Simulation summary

| Compound | Symmetry | Functional | Remark | Result | experiment |
|---|---|---|---|---|---|
| FeO4V2 | Fd-3m, No. 227 | PBE+D3 | D3 may have made this false | spin moment at the Fe site 3.07 μB; spin moment at the V site 1.46 μB | ordered moment 0.85 μB (spinel, for V) |
| orthorhombic LuFeO3 | Pnma | DFT-HSE06 | - | spin moment at the Fe site 3.98 μB | LuFeO3 (P63cm): ordered moment 2.84 μB (for Fe, at 6 K, by neutron diffraction, on a bulk sol-gel sample) |
| cubanite (CuFe2S3) | Pnma | DFT-PBE | - | spin moment at the Fe site 2.72 μB | ordered moment 3.2 μB (orthorhombic cubanite, single crystal, for Fe, neutron diffraction) |
| berthierite (FeS4Sb2) | - | AM05 | - | spin moment at the Fe site 0.00 μB | - |
| orthorhombic FeLaO3 | Pnma, No. 62 | r2SCAN+D3 | - | spin moment at the Fe site 3.79 μB | ordered moment 4.4 μB (for Fe, at 110 K, by neutron diffraction, on a polycrystal) |
| calcite-type BFeO3 | - | AM05 | - | spin moment at the Fe site 3.63 μB | ordered moment 4.7 μB (for Fe, at 77 K) |
| B2Fe2O5 | P-1, No. 2 | vdW-DF-cx | - | spin moment at the Fe site 3.35 μB | - |
| Fe2O9Se3 | P6_3/m, No. 176 | BEEF-vdW | - | spin moment at the Fe site 3.71 μB | - |
| FeLa4Sb2Se10 | Pbcm, No. 57 | revPBE | - | spin moment at the Fe site 3.11 μB | - |
| chromite (Cr2FeO4) | - | LAK | - | spin moment at the Fe site 3.32 μB; spin moment at the Cr site 2.48 μB | - |
| Fe3Al | Fm-3m | DFT-r2SCAN | - | spin moment at the Fe site 2.65 μB | ordered moment 2.14 μB (for Fe, Fe I site) |
| Ca3Fe2O12Si3 | Ia-3d, No. 230 | r2SCAN+D4 | - | spin moment at the Fe site 3.99 μB | - |